Q: What does r2SCAN give for Cu4Zn (I4/m)?
A: The density is 8.98 g/cm³, the energy above competing phases is 3 meV/atom, the cohesive energy is 3.47 eV/atom and the states at Fermi level is 0.27 per eV per atom.

Q: What does r2SCAN give for PtHf₁₂Sn₃O₃₂ (C2, monoclinic)?
A: The magnetic moment is 0.00 μB/atom.

Q: What does r2SCAN give for Ti₃Si₂ (P4/mbm, tetragonal)?
A: The formation energy is -0.79 eV/atom.

Q: What does r2SCAN give for trimagnesium diborate (Mg₃(BO₃)₂) (Pnnm, orthorhombic)?
A: The volume is 9.3 Å³/atom.
Experiment gives it a volume of 9.29 Å³/atom (diffraction).

Task: estimate the r2SCAN result for the (112) facet of Fe₃Co₄Ge (P4/mmm, tetragonal).
Answer: surface energy 2.34 J/m2

Q: What does r2SCAN give for the (102) facet of Sc₄Ir₃Zn (I4/mmm, tetragonal)?
A: The work function is 3.40 eV.

Q: What does r2SCAN give for ZrZn₂Sn (P4/mmm, tetragonal)?
A: The density is 7.80 g/cm³, the energy above competing phases is -5 meV/atom and the states at Fermi level is 0.26 per eV per atom.

Task: estimate the HSE06 with spin-orbit coupling where it matters, averaged at 300 K, over all directions result for Cu₂MgGeSe₄ (I4̄2m, tetragonal).
Answer: mean hole mass in HSE06 0.77 mₑ

Q: What does HSE06 give for Pb2BrClF2 (P4/nmm)?
A: The calculated band gap is 3.75 eV.

Q: What does r2SCAN give for IrZn₁₆Sn₁₅As₂₄N₈ (P1, triclinic)?
A: The formation energy is -0.11 eV/atom.

Q: What does DD-r2SCANH with spin-orbit coupling give for ZnGeTeO6 (P312)?
A: The calculated band gap is 5.19 eV.

Q: What does r2SCAN+rVV10 give for Sc₄C₂S (Cmcm, orthorhombic)?
A: The volume is 15.4 Å³/atom.